Calculated properties

| formula | space group | case | functional | result | observed |
|---|---|---|---|---|---|
| SnO | - | sheet | DFT-PBE | cell parameter a 4.521 Å; lattice constant b 5.703 Å; mean distance to the closest neighbouring atom 2.141 Å; geometric thickness (center to center of the outermost atoms) 2.642 Å | - |
| PbZnSe2 | P3m1 | - | rVV10 | cell parameter a 4.137 Å; unit-cell edge length c 8.279 Å; crystallographic density Dx 5.825 g/cm^3; mean distance to the closest neighbouring atom 2.614 Å | - |
| Sc3In3AlN7 | Cm | - | DFT-r2SCAN | cell parameter a 13.94 Å; lattice constant b 3.197 Å; unit-cell edge length c 7.817 Å; crystallographic density Dx 6.199 g/cm^3; mean distance to the closest neighbouring atom 2.202 Å; conventional unit-cell parameter β 111.7 ° | - |
| FeCoNi2 | Cm | - | DFT (LDA) | cell parameter a 8.046 Å; lattice constant b 2.415 Å; unit-cell edge length c 4.263 Å; crystallographic density Dx 9.437 g/cm^3; mean distance to the closest neighbouring atom 2.413 Å; conventional unit-cell parameter β 99.47 ° | - |
| Sn3HfO8 | P2/m | - | DFT-PBEsol | cell parameter a 4.791 Å; lattice constant b 3.206 Å; unit-cell edge length c 9.578 Å; crystallographic density Dx 7.480 g/cm^3; mean distance to the closest neighbouring atom 2.070 Å; conventional unit-cell parameter β 90.22 ° | - |
| ZrTiO4 (zirconium titanate) | Pnc2 | - | DFT-PBEsol | cell parameter a 5.004 Å; lattice constant b 4.810 Å; unit-cell edge length c 5.594 Å; crystallographic density Dx 5.009 g/cm^3; mean distance to the closest neighbouring atom 1.908 Å | ZrTiO4 (orthorhombic, Pbcn): density = 5.15 g/cm³ (theoretical density from unit cell) |
| InCuS | Pma2 | - | rVV10 | cell parameter a 7.068 Å; lattice constant b 4.178 Å; unit-cell edge length c 9.928 Å; crystallographic density Dx 4.768 g/cm^3; mean distance to the closest neighbouring atom 2.338 Å | - |
| Ni3CoSi8 | Cmmm | - | DFT-PBE | cell parameter a 7.648 Å; lattice constant b 10.79 Å; unit-cell edge length c 3.830 Å; crystallographic density Dx 4.830 g/cm^3; mean distance to the closest neighbouring atom 2.323 Å; minimum first-shell distance around Si 2.310 Å | - |
| Ag2MgHgAs2S6 | P1 | +1.5% uniaxial strain along [100] | DFT-r2SCAN | cell parameter a 6.654 Å; lattice constant b 6.565 Å; unit-cell edge length c 7.731 Å; crystallographic density Dx 4.846 g/cm^3; mean distance to the closest neighbouring atom 2.351 Å; minimum first-shell distance around S 2.238 Å | - |
| AlAsO4 (aluminum arsenate) | P3121 | - | DFT-PBE | cell parameter a 5.140 Å; unit-cell edge length c 11.49 Å; crystallographic density Dx 3.145 g/cm^3; mean distance to the closest neighbouring atom 1.725 Å; minimum first-shell distance around As 1.714 Å; longest center-to-vertex distance in the As coordination polyhedron 1.718 Å | a = 5.03, c = 11.23 Å (trigonal), density = 3.32 g/cm³ (alarsite) |
| AgAlB4C4 | P2/m | -1% uniaxial strain along [001] | DFT-PBE | cell parameter a 4.718 Å; lattice constant b 2.768 Å; unit-cell edge length c 7.571 Å; crystallographic density Dx 3.906 g/cm^3; mean distance to the closest neighbouring atom 1.685 Å; minimum first-shell distance around C 1.543 Å | - |
| hexagonal-diamond germanium | P63/mmc | - | DFT-PBEsol | cell parameter a 3.997 Å; unit-cell edge length c 6.589 Å; crystallographic density Dx 5.292 g/cm^3; mean distance to the closest neighbouring atom 2.452 Å; minimum first-shell distance around Ge 2.452 Å; longest center-to-vertex distance in the Ge coordination polyhedron 2.466 Å | Ge (P63/mmc): a = 3.986, c = 6.577 Å (nanostructure, synchrotron X-ray diffraction); Ge (cubic, Fd-3m): density = 5.323 g/cm³ (298 K) |
| Mn2PAsS6 | - | sheet | DFT-PBE | cell parameter a 5.985 Å; mean distance to the closest neighbouring atom 2.203 Å; geometric thickness (center to center of the outermost atoms) 3.106 Å | - |
| GaIn3P3As | Amm2 | - | DFT-PBEsol | cell parameter a 4.117 Å; lattice constant b 8.218 Å; unit-cell edge length c 11.66 Å; crystallographic density Dx 4.902 g/cm^3; mean distance to the closest neighbouring atom 2.462 Å | - |
| Zn6Se3TeS2 | P2 | - | DFT-r2SCAN | cell parameter a 6.922 Å; lattice constant b 3.921 Å; unit-cell edge length c 9.054 Å; crystallographic density Dx 5.548 g/cm^3; mean distance to the closest neighbouring atom 2.443 Å; conventional unit-cell parameter β 90.10 ° | - |
| In4P2AsSb | R3m | - | DFT-PBE | cell parameter a 4.370 Å; unit-cell edge length c 43.00 Å; crystallographic density Dx 5.030 g/cm^3; mean distance to the closest neighbouring atom 2.637 Å; minimum first-shell distance around Sb 2.775 Å; longest center-to-vertex distance in the Sb coordination polyhedron 2.863 Å | - |
| Mg2STe | P3m1 | -2% biaxial strain in the (11-20) plane | DFT-PBEsol | cell parameter a 4.238 Å; unit-cell edge length c 6.797 Å; crystallographic density Dx 3.204 g/cm^3; mean distance to the closest neighbouring atom 2.514 Å; minimum first-shell distance around Te 2.700 Å; longest center-to-vertex distance in the Te coordination polyhedron 2.780 Å | - |
| tetragonal perovskite AgCsF3 | - | +3% biaxial strain in the (001) plane | DFT-PBE | cell parameter a 6.780 Å; unit-cell edge length c 8.617 Å; crystallographic density Dx 4.993 g/cm^3; mean distance to the closest neighbouring atom 2.324 Å; minimum first-shell distance around Cs 3.239 Å; longest center-to-vertex distance in the Cs coordination polyhedron 3.390 Å | unstrained AgCsF3 (I4/mcm): a = 6.489, c = 8.52 Å (powder, X-ray diffraction) |
| Al2GaAsSb2 | P3m1 | - | DFT-PBE | cell parameter a 4.288 Å; unit-cell edge length c 10.50 Å; crystallographic density Dx 4.393 g/cm^3; mean distance to the closest neighbouring atom 2.587 Å; minimum first-shell distance around Ga 2.649 Å; longest center-to-vertex distance in the Ga coordination polyhedron 2.677 Å | - |
| Al2Fe3Ba3 | P63/mmc | - | DFT-PBE | cell parameter a 6.088 Å; unit-cell edge length c 13.27 Å | - |
| Li2PdH2 | I4/mmm | - | DFT-PBEsol | cell parameter a 3.055 Å; unit-cell edge length c 10.23 Å; crystallographic density Dx 4.255 g/cm^3; mean distance to the closest neighbouring atom 1.781 Å | - |
| HfTiO4 | I-4m2 | - | DFT-PBE | cell parameter a 3.911 Å; unit-cell edge length c 10.15 Å; crystallographic density Dx 6.213 g/cm^3; mean distance to the closest neighbouring atom 1.997 Å | HfTiO4 (Pbcn): density = 7.21 g/cm³ |
| VGdNaO4 | Pbcm | - | PBE+U | cell parameter a 12.11 Å; lattice constant b 5.504 Å; unit-cell edge length c 5.378 Å | - |
| Ga4TeSeS2 | P3m1 | +1.6% biaxial strain in the (0001) plane | PBE+D3(BJ) | cell parameter a 3.837 Å; unit-cell edge length c 31.14 Å; crystallographic density Dx 4.596 g/cm^3; mean distance to the closest neighbouring atom 2.463 Å; minimum first-shell distance around S 2.422 Å; longest center-to-vertex distance in the S coordination polyhedron 2.423 Å | - |
| SnGeSi2O8 | Pmmm | - | DFT-PBEsol | cell parameter a 2.867 Å; lattice constant b 6.264 Å; unit-cell edge length c 6.274 Å; crystallographic density Dx 5.533 g/cm^3; mean distance to the closest neighbouring atom 1.840 Å; minimum first-shell distance around O 1.804 Å | - |
| RuSrBaO4 | I4mm | -4.5% biaxial strain in the (001) plane | DFT-PBEsol | cell parameter a 3.710 Å; unit-cell edge length c 13.46 Å; crystallographic density Dx 6.988 g/cm^3; mean distance to the closest neighbouring atom 2.148 Å; minimum first-shell distance around Sr 2.628 Å; longest center-to-vertex distance in the Sr coordination polyhedron 2.649 Å | - |
| Sr2MnCoO6 | P4/mmm | - | DFT-PBEsol | cell parameter a 5.388 Å; unit-cell edge length c 3.724 Å; crystallographic density Dx 5.915 g/cm^3; mean distance to the closest neighbouring atom 2.033 Å; minimum first-shell distance around Co 1.862 Å; longest center-to-vertex distance in the Co coordination polyhedron 1.921 Å | - |
| WMo3S8 | Pmm2 | +1.6% biaxial strain in the (010) plane | PBE+D3(BJ) | cell parameter a 3.200 Å; lattice constant b 12.02 Å; unit-cell edge length c 5.543 Å; crystallographic density Dx 5.670 g/cm^3; mean distance to the closest neighbouring atom 2.411 Å; minimum first-shell distance around Mo 2.410 Å | - |
| Nd3Pr2Mn19B6 | P6/mmm | - | DFT-PBE | cell parameter a 5.297 Å; unit-cell edge length c 17.05 Å | - |
| In5Co2Zr4 | P2/m | - | DFT-PBE | cell parameter a 7.559 Å; lattice constant b 3.303 Å; unit-cell edge length c 9.094 Å; conventional unit-cell parameter β 94.90 ° | - |
| La2CuTiO6 | Fm-3m | - | DFT-PBEsol | cell parameter a 7.781 Å; crystallographic density Dx 6.842 g/cm^3; mean distance to the closest neighbouring atom 2.086 Å | - |
| Li2O | Fm-3m | -1% biaxial strain in the (111) plane | DFT-r2SCAN | cell parameter a 4.547 Å; crystallographic density Dx 2.111 g/cm^3; mean distance to the closest neighbouring atom 1.964 Å; minimum first-shell distance around O 1.964 Å; longest center-to-vertex distance in the O coordination polyhedron 1.985 Å; εzz (z normal to the (111) plane) 0.895 % | unstrained Li2O (Fm-3m): density = 2013 kg/m³, or 2.013 g/cm³ (298 K); unstrained Li2O (anti-fluorite, Fm-3m): a = 4.611 Å (298 K) |